Crystal  Symmetry  Case  Method  Remark  Mean atomic volume [Å³ per atom]  measured
monoclinic SnSi7Ge2  #8  -  HSE12  -  21.8  -
rhombohedral ScInO2  #166  -  optB86b-vdW  -  15.4  -
tetragonal Na3PO4 (trisodium phosphate)  #121  -  MACE-MPA-0 (machine-learned potential)  -  14.0  -
Cd5HgS2Te4  P3m1  -  PET-OMat-S (machine-learned potential)  -  32.9  -
monoclinic LiRb3I8  #8  -  vdW-DF3-opt2  -  45.2  -
RbK5P2  P3m1  -0.75% biaxial strain in the (0001) plane  PBEsol  -  34.5  -
rhombohedral TaAs (tantalum arsenide)  #160  -  OFR2  -  17.4  -
rhombohedral GaSb6P2As5  #160  -  WC  -  27.3  -
Zr2TiO  C2/c  -  SevenNet-l3i5 (machine-learned potential)  -  17.0  -
tetragonal Na5PS  #123  -  PET-OMat-S (machine-learned potential)  -  22.4  -
tetragonal SnAuCu  #139  uniaxial strain ∥ [110]: +4.5%  PBEsol  -  18.0  -
anti-B-sesquioxide-type Mg3N2  C2/m  -  PBEsol  -  11.6  -
tetragonal NaLiCl2  #122  -  SevenNet-l3i5+D3(BJ) (machine-learned potential)  -  23.9  -
rhombohedral AgYSeTe  #166  -  PBEsol  -  26.1  -
RbNaCdTe2  I-4m2  -  PBEsol  -  33.6  -
orthorhombic Hg2MgTe3  #36  -  LDA  -  33.6  -
hexagonal Li3P  P63/mmc  -  HSE06  -  14.4  volume 14.63 Å³/atom (167 K, diffraction)
monoclinic Zn2CdSeTeS  #8  -  HSE06  -  25.7  -
orthorhombic AlMn2  #69  -  r2SCAN  doubtful: a missing or small moment may come from starting with too little spin, or none  11.3  -
Mo3Ag  P2/m  -  WC  -  15.8  -
TaAl  P213  -  HSE06  -  17.1  -
stannite copper zinc germanium selenide  -  +2% (001) biaxial strain  HISS  -  22.1  unstrained Cu2ZnGeSe4 (I-42m): volume 21.73 Å³/atom (diffraction)
Sr4AsSbBr2  P2/m  -  PBEsol  -  33.7  -
orthorhombic Hg4PbTe5  #44  -  MACE-MPA-0 (machine-learned potential)  -  39.5  -